{"formula": "Co3LaGeC", "sg": "P6/mmm", "xc": "r2SCAN meta-GGA", "average volume per atom [A^3/atom]": 13.0}
{"formula": "C14 TiZn2", "sg": "P63/mmc", "case": "transition: Curie", "xc": "r2SCAN linear response", "MFA Curie temperature from linear-response Jij [K]": 719, "paramagnetic Curie temperature θp from linear-response theory [K]": 719, "width of the magnon spectrum calculated by linear response [meV]": 540}
{"formula": "Ca4ZrN4", "sg": "P-1", "xc": "r2SCAN+rVV10", "net magnetic moment μ [μ_B/atom]": 0.00}
{"formula": "CaLi2SiSe4", "sg": "I-42m", "xc": "r2SCAN+rVV10", "average volume per atom [A^3/atom]": 22.2}
{"formula": "CuGaTeS", "sg": "Cc", "xc": "r2SCAN+rVV10", "B0 [GPa]": 71}
{"formula": "Co2GeP(120)", "sg": "Pmn21", "case": "no spin", "xc": "r2SCAN meta-GGA", "E_surf [J m⁻²]": 1.86}
{"formula": "Mn11Cu7O24", "sg": "P1", "xc": "r2SCAN+U", "B0 [GPa]": 161}
{"formula": "Ta2Be", "sg": "I4/mcm", "xc": "r2SCAN meta-GGA", "net magnetic moment μ [μ_B/atom]": 0.00}
{"formula": "Rb2Na4Ni2O5", "sg": "Pnnm", "xc": "r2SCAN+rVV10", "modulus of elasticity in shear [GPa]": 11.7, "Young's modulus [GPa]": 32.6}
{"formula": "CdAg2SiSe4", "sg": "I-42m", "xc": "r2SCAN+rVV10", "net magnetic moment μ [μ_B/atom]": 0.00}
{"formula": "lithium tantalate (LiTaO3)", "sg": "R-3c", "experimental value": "LiTaO3 (rhombohedral, R3c): formation enthalpy = -2.935 eV/atom (powder, 298 K, oxide melt solution calorimetry with thermochemical cycle)", "xc": "r2SCAN+U", "E_form [eV atom⁻¹]": -3.02}
{"formula": "tetragonal palladium oxide(101)", "xc": "r2SCAN meta-GGA", "WF [eV]": 5.22}
{"formula": "orthorhombic ferric molybdate", "experimental value": "Fe2Mo3O12 (P21/c): formation enthalpy = -2937 kJ/mol", "xc": "r2SCAN+U", "E_form [eV atom⁻¹]": -1.85}
{"formula": "NiPtGe2", "sg": "P21/m", "xc": "r2SCAN meta-GGA", "average volume per atom [A^3/atom]": 14.9}
{"formula": "ZnTi3C2 MAX phase", "xc": "DFT (PBEsol)", "B0 [GPa]": 157}
{"formula": "La2BaS4(100)", "sg": "I-42d", "case": "another cut", "xc": "r2SCAN meta-GGA", "remark": "may be polar", "E_surf [J m⁻²]": 0.89}
{"formula": "Fe8Co", "sg": "I4/mmm", "xc": "r2SCAN meta-GGA", "E_form [eV atom⁻¹]": -0.06}
{"formula": "Ca3Al2O6", "sg": "I4/mmm", "xc": "derived from r2SCAN and from AFQMC on cohesion (with the RPA's size correction)", "AFQMC cohesive energy per unit volume [eV/Å³]": 0.514}
{"formula": "MgCu2GeTe4", "sg": "I-42m", "xc": "a photovoltaic cell's simulation (drift-diffusion, with HSE06's gap and AMSET on r2SCAN's bands)", "solar cell efficiency [%]": 3.49, "FF (solar illumination) [%]": 48, "short-circuit responsivity under the solar spectrum [mA/W]": 453, "PV cell open circuit voltage under solar irradiation [V]": 0.16}
{"formula": "Ca2Nb2O7", "sg": "Cmcm", "xc": "TASK", "calculated Eg,dir^TASK − Eg,fund^TASK [eV]": 0.03}
{"formula": "Pb2CaSb2", "sg": "R-3m", "xc": "r2SCAN meta-GGA", "net magnetic moment μ [μ_B/atom]": 0.00}
{"formula": "Co6Y12Te(211)", "sg": "Im-3", "xc": "r2SCAN meta-GGA", "WF [eV]": 3.03}
{"formula": "Rb2SiS3", "sg": "C2/m", "xc": "r2SCAN meta-GGA", "B0 [GPa]": 18}
{"formula": "AlRb2H5", "sg": "Pnma", "xc": "HSE06 hybrid DFT", "calculated minimum direct energy gap [eV]": 4.28}